DFT results

Calculations on C26H24Br2CuN4O8 [P-1] with r2SCAN+rVV10 yield a quadrupole coupling size (Br) of 546 MHz and a highest NQR line (Br) of 274 MHz. Calculations on Cr2TeSe2 [Immm] with DFT (r2SCAN) yield a states at the Fermi level per eV per atom of its element (Cr 3d) of 0.36, a states at the Fermi level per eV per atom of its element (Te 5s) of 0.008, a states at the Fermi level per eV per atom of its element (Te 5p) of 0.43 and a states at the Fermi level per eV per atom of its element (Se 4p) of 0.12. Calculations on NiPS [P21/c] with DFT (r2SCAN) yield a field gradient Vzz (S) of 8.73 ×10²¹ V/m², a field gradient's asymmetry (S) of 0.24, a quadrupole coupling size (S) of 14.6 MHz and a highest NQR line (S) of 7.40 MHz. With r2SCAN+rVV10, we obtain for Cs3Li2I5 [Imm2] an energy of formation of -1.63 eV per atom. With DFT (r2SCAN), we obtain for SmCoSb2 [P4/nmm] an electrons per atom (filled shells, Sm 5d) of 2.3, a band centre from the Fermi level (filled shells, Sm 5d) of -2.70 eV, an electrons per atom (filled shells, Co 3d) of 7.9, a band centre from the Fermi level (filled shells, Co 3d) of -1.96 eV, an electrons per atom (filled shells, Sb 5s) of 1.6 and a band centre from the Fermi level (filled shells, Sb 5s) of -9.75 eV. Calculations on NaFeVTe3 [P21/m] with DFT (r2SCAN) yield a volume of 25.9 Å³ per atom. Calculations on C12H11IO [P-1] with r2SCAN+rVV10 yield a mean Bader basin volume (C) of 9.9 Å³, a mean Bader basin volume (H) of 6.8 Å³, a mean Bader basin volume (O) of 13.3 Å³ and a mean Bader basin volume (I) of 46.2 Å³. Calculations on BaPdSnSb [Cmcm] with r2SCAN+rVV10 yield an electrons per atom (filled shells, Sn 5p) of 2.9, a band centre from the Fermi level (filled shells, Sn 5p) of -2.62 eV, an electrons per atom (filled shells, Sb 5s) of 1.7, a band centre from the Fermi level (filled shells, Sb 5s) of -9.43 eV, an electrons per atom (filled shells, Sb 5p) of 3.9 and a band centre from the Fermi level (filled shells, Sb 5p) of -2.79 eV. With DFT (r2SCAN), we obtain for Ca2LaPd2 [P21/m] an energy of formation of -0.60 eV per atom. Calculations on MgMn2(PO4)2 [C2] with r2SCAN+U yield a net moment of 0.00 μB per atom. With DFT (r2SCAN), we obtain for Zr3Co [Pnma] a volume of 20.1 Å³ per atom. In the lab, Zr3Co (Cmcm) shows a volume of 19.83 Å³/atom (diffraction). With r2SCAN+rVV10, we obtain for TcI2F2 [Immm] a mean Bader basin volume (Tc) of 13.5 Å³, a mean Bader basin volume (I) of 35.7 Å³ and a mean Bader basin volume (F) of 15.4 Å³. Calculations on SrIrF5 [C2/c] with DFT (r2SCAN) yield an electron density of states mass of 6.4 m_e, an effective density of conduction states at 300 K of 4.1e+20 per cm³, a distance to the next conduction band of 1.36 eV, a hole mass of 4.8 m_e, a hole density of states mass of 9.6 m_e and an effective density of valence states at 300 K of 7.5e+20 per cm³. With DFT (r2SCAN), we obtain for Pr2Ti2O5S2 [I4/mmm] a mean Bader charge (Pr) of 2.07 e, a mean Bader charge (Ti) of 2.32 e, a mean Bader charge (O) of -1.24 e and a mean Bader charge (S) of -1.30 e. Calculations on C14H11CdClN4S [P-1] with r2SCAN+rVV10 yield a field gradient Vzz (Cl) of -7.03 ×10²¹ V/m², a field gradient's asymmetry (Cl) of 0.52, a quadrupole coupling size (Cl) of 13.9 MHz and a highest NQR line (Cl) of 7.24 MHz. With r2SCAN+rVV10, we obtain for Na3CeZr2Te6 [C2/m] a net moment of 0.24 μB per atom. With r2SCAN shifted to the HSE06 gap, we obtain for NaTl2RuF6 [Fm-3m] a refractive index at long wavelengths of 1.75, an electronic permittivity of 3.05, a refractive index at 589 nm of 1.77, an onset of direct absorption at 1 per μm of 4.07 eV, a computed onset above band gap of 1.38 eV and an onset of direct absorption at 10 per μm of 6.68 eV. Calculations on AgV(SO4)2 [R-3] with r2SCAN+U yield a bulk modulus of 44 GPa. With r2SCAN+rVV10, we obtain for C6H5F3N2OS [Pnma] a hole mass (along c) of 6.0 m_e and a hole mass (along b) of 15 m_e. With DFT (r2SCAN), we obtain for MoMn2Ni9 [P4/mmm] a resistivity times mean free path along worst axis of 243 ×10⁻¹⁶ Ω m². With r2SCAN+rVV10, we obtain for C8H16Br2CuN8O2 [P21/c] a hole mass (normal to the bc plane) of 5.8 m_e, a hole mass (along c) of 10 m_e and a hole mass (along b) of 13 m_e. Calculations on Ag5MgCl12 [C2/m] with r2SCAN+rVV10 yield an energy of formation of -0.81 eV per atom. With DFT (r2SCAN), we obtain for Ba2Ag3Al4Ge [P-4m2] a quadrupole coupling size (Ge) of 43.7 MHz and a highest NQR line (Ge) of 7.28 MHz. Calculations on YCBr [C2/m] with r2SCAN+rVV10 yield a colour CIELAB (L*) of 63, a colour CIELAB (a*) of 4, a colour CIELAB (b*) of 14 and a colour CIELAB (C*) of 15. With r2SCAN+rVV10, we obtain for Rb2ThI2Cl4 [I4/mmm] a field gradient Vzz (Rb) of 1.50 ×10²¹ V/m², a field gradient's asymmetry (Rb) of 0.00, a quadrupole coupling size (Rb) of 4.84 MHz, a highest NQR line (Rb) of 2.42 MHz, a field gradient Vzz (Th) of 28.4 ×10²¹ V/m² and a field gradient's asymmetry (Th) of 0.00. With hybrid DFT (HSE06), we obtain for Na2PuS3 [C2/m] a computed band gap of 1.56 eV. Calculations on CsGaMo2O8 [P-3m1] with DFT (r2SCAN) yield a quadrupole coupling size (Ga) of 0.979 MHz, a highest NQR line (Ga) of 0.489 MHz, a field gradient Vzz (Mo) of 2.81 ×10²¹ V/m², a field gradient's asymmetry (Mo) of 0.00, a quadrupole coupling size (Mo) of 1.50 MHz and a highest NQR line (Mo) of 0.449 MHz. With DFT (r2SCAN), we obtain for NaAuF4 [I4/mcm] a gap slope with pressure of -26.2 meV/GPa, a computed gap slope with log volume of 1.03 eV, a computed least direct gap slope with log volume of 1.03 eV and a hydrostatic bulk modulus of 39.3 GPa. With DFT (r2SCAN), we obtain for Li2U4W4O25 [C2/c] an electron density of states mass of 35 m_e, an effective density of conduction states at 300 K of 5.3e+21 per cm³, a distance to the next conduction band of 0.00 eV, a hole mass of 25 m_e, a hole density of states mass of 14 m_e and an effective density of valence states at 300 K of 1.2e+21 per cm³. With r2SCAN+rVV10, we obtain for SrCa2As2 [P-3m1] a distance to the next valence band of 0.29 eV. With DFT (r2SCAN), we obtain for orthorhombic CaHfO3 a shear modulus of 101 GPa, a Young's modulus of 253 GPa, a Poisson ratio of 0.25, a density of 6.98 g/cm³, a hydrostatic bulk modulus of 170 GPa and a universal anisotropy index of 0.06. Calculations on Bi2Cu2Al2S3Cl8 [P63/m] with r2SCAN + spin-orbit coupling yield a r2SCAN gap with the coupling of 0.85 eV.